Computed values

## TiPdGe in #189, under uniaxial strain of +1% in the [112̄0] direction
N12 results
atomic volume: 15.2 A^3/atom
experimental value: unstrained TiPdGe (P-62m): volume = 15.52 Å³/atom (293 K, diffraction)

## Si₇C in #38, applied [100]–[001] shear of +3.38%
GFN1-xTB (tight binding) results
remark: doubtful: this method may have relaxed the cell to another structure than the given one
frequency of the lowest Γ-point optical mode (negative values denote imaginary frequencies): 95.05 cm^-1

## K₂Pt₃Se₄ in #69
HSE06 results
calculated bandgap: 1.82 eV

## YBiO₂S in #156
PBEsol results
electron effective mass m*: 0.55 m_0

## Cd2Mn5Te7 in R3m
MACE-MPA-0 (machine-learned potential) results
remark: not the ground state
bulk modulus K: 40 GPa

## Pb₂HfTiO₆ in #44
HSE06 results
calculated E_g (direct): 3.315 eV
hole conductivity effective mass (directional harmonic mean): 1.174 m_0
G_VRH: 54.30 GPa
modulus of elasticity (Hill average): 141.5 GPa
ν_H: 0.303
v_L (polycrystal): 4.713 km/s

## TiPt₄Al₃ in #123
PET-OMat-S (machine-learned potential) results
enthalpy of formation: -0.93 eV/atom

## Sc₃NiCu₂ in #123, keeping the Sc₃NiZn₂ lattice
PBEsol results
ρλ product along [001]: 11.31 10⁻¹⁶ Ω m²

## Hg₂AsI₂ in #2, pressure: 2 GPa
LDA results
calculated bandgap: 1.05 eV

## TaPt₂Al in #123
PET-OMat-S (machine-learned potential) results
bulk modulus K: 211 GPa

## MgYPdGa in F-43m
PET-MAD-S 1.6 (machine-learned potential) results
bulk modulus K: 75 GPa

## Sr₂IrCd in #8
PBEsol results
transverse acoustic velocity v_T in polycrystalline form: 1.165 km/s
Debye temperature from elastic wave velocities: 120.2 K